In experiments on MgSiO3 (enstatite, Pbca), the band gap is 8.8 eV (300 K, normal-incidence specular reflectance). Calculations on akimotoite (MgSiO3) (R-3) with LAK yield a calculated band gap of 7.29 eV.
In experiments on NbO2 (I41/a), the longitudinal speed of sound is 7.877 km/s (tetragonal, 298 K, Hill average from single-crystal constants, ultrasonic pulse), the transverse speed of sound is 4.069 km/s (tetragonal, 298 K, Hill average from single-crystal constants, ultrasonic pulse) and the Debye temperature is 591 K (single crystal, 295 K, from elastic constants, ultrasonic pulse transit times). With LAK, we obtain for body-centered tetragonal NbO2 (I41/a, no. 88) a longitudinal speed of sound of 7.68 km/s, a transverse speed of sound of 3.96 km/s and a Debye temperature of 573 K.
Calculations on Au3Y (Pmmn, no. 59) with optB86b-vdW yield a volume of 19.7 Å³/atom.
Experiment gives CCoO3 (R-3c) a formation enthalpy of -713 kJ/mol, or -1.48 eV/atom (298 K). Calculations on calcite-type CCoO3 with B3LYP yield an energy of formation of -1.53 eV/atom.
With BEEF-vdW, we obtain for In3Pd2 (P-3m1, no. 164) a volume of 21.3 Å³/atom.
With PBE0, we obtain for Nb3Br8 (R-3m) (remark: in its own antiferromagnetic order) a net moment of 0.00 μB/atom.
Experiment gives InAs (F-43m) a volume of 27.79 Å³/atom (diffraction). With LDA, we obtain for zinc-blende InAs (F-43m) a volume of 27.4 Å³/atom.
With HSE06+D3, we obtain for CaFeO6Si2 (C2/c, no. 15) a calculated band gap of 3.56 eV.